alpha′-Ag3In (Pm-3m, no. 221) by PET-OMat-S (machine-learned potential) -> volume 19 Å3/atom; vs experimental value: volume = 17.79 Å³/atom (diffraction)
tetragonal MnFeNi2 intermetallic (P4mm, no. 99) by MACE-MPA-0 (machine-learned potential) -> volume 11 Å3/atom
ScAlN2 (R-3m), -1% biaxial strain in the (11-20) plane by vdW-DF-cx -> volume 10 Å3/atom
rhombohedral YInB2N4 (R3m, no. 160) by PET-OMAD-S+D3(BJ) (machine-learned potential) -> volume 11 Å3/atom
tetragonal Ga2AsBi (P-4m2, no. 115) by GGA-PBEsol -> volume 22 Å3/atom
orthorhombic MnNF (Pmn21, no. 31), -2% uniaxial strain along [001] by GGA-PBEsol -> volume 10 Å3/atom
AgSbSe2 (P3m1), at 2 GPa by GGA-PBEsol -> volume 28 Å3/atom
hexagonal magnesium cadmium selenide MgCd2Se3 (P63mc, no. 186) by GGA-PBE -> volume 29 Å3/atom
berlinite (AlPO4) (P3121, no. 152) by GGA-PBE -> volume 14 Å3/atom; vs experimental value: volume = 12.88 Å³/atom (298 K, diffraction)
orthorhombic tungsten molybdenum nitride WMo2N3 (Cmc21, no. 36), at 2.5 GPa by r²SCAN -> volume 10 Å3/atom
tetragonal Ge2HfTiO6 (P4/mmm, no. 123) by CHGNet 0.3.0 (machine-learned potential) -> volume 13 Å3/atom
MgAl2O4 (Imma), +2.4% biaxial strain in the (010) plane by rigid-ion Morse (force field) -> volume 9 Å3/atom; vs experimental value: unstrained MgAl2O4 (Fd-3m): volume = 9.87 Å³/atom (diffraction)
monoclinic MnCoNi6 intermetallic (C2/m, no. 12) by MACE-MPA-0 (machine-learned potential) -> volume 11 Å3/atom
orthorhombic ordered GaP0.75Sb0.25 (Amm2, no. 38), +1% uniaxial strain along [100] by GFN1-xTB (tight binding) -> volume 24 Å3/atom
trigonal europium germanide EuGe2 (P-3m1, no. 164) by PET-OMat-S (machine-learned potential) -> volume 24 Å3/atom
tetragonal barium cadmium tin hydride Ba2CdSnH8 (P4mm, no. 99), -1% biaxial strain in the (001) plane by PBE+D3(BJ) -> volume 14 Å3/atom